Computed values

r2SCAN+U run on cubic perovskite CuLaO₃ finished: average volume per atom = 11 Å3/atom [experiment: CuLaO3 (P4/mmm): volume 11.59 Å³/atom (diffraction)]